First-principles data

r²SCAN+rVV10 predicts that P11H3 (space group Cm, No. 8) has a V/N of 19 Å^3/atom. r2SCAN meta-GGA gives Li5TcO6 (space group C2/m, No. 12) a V/N of 8 Å^3/atom. r²SCAN+rVV10 gives K3Na2TlBr6 (space group C2/m) a V/N of 32 Å^3/atom. r2SCAN meta-GGA predicts that Na3InCr2S6 (space group C2/m) has a V/N of 19 Å^3/atom. r²SCAN+U predicts that USnCl6 (space group P-31c) has a V/N of 31 Å^3/atom. r2SCAN meta-GGA gives Sc4FeRh5 (space group P4/mmm, No. 123) a V/N of 16 Å^3/atom. r2SCAN meta-GGA predicts that SrAuZn2Si (space group I4mm, No. 107) has a V/N of 20 Å^3/atom. r²SCAN+rVV10 gives Cs2LiPuBr6 (space group P-3m1, No. 164) a V/N of 34 Å^3/atom. r²SCAN+rVV10 predicts that C20H14F4O4 (space group P-1, No. 2) has a V/N of 10 Å^3/atom. When C20H14F4O4 (P-1) is measured, the volume is 10.56 Å³/atom (203 K, diffraction). r2SCAN meta-GGA gives SrAuSn4 (space group Cmcm) a V/N of 28 Å^3/atom. r2SCAN meta-GGA gives Sc6PtBi2 (space group P-62m, No. 189) a V/N of 23 Å^3/atom. r²SCAN+rVV10 gives C5H10ErNO8 (space group P21, No. 4) a V/N of 9 Å^3/atom. Measurements on it find a volume of 9.14 Å³/atom (290 K, diffraction).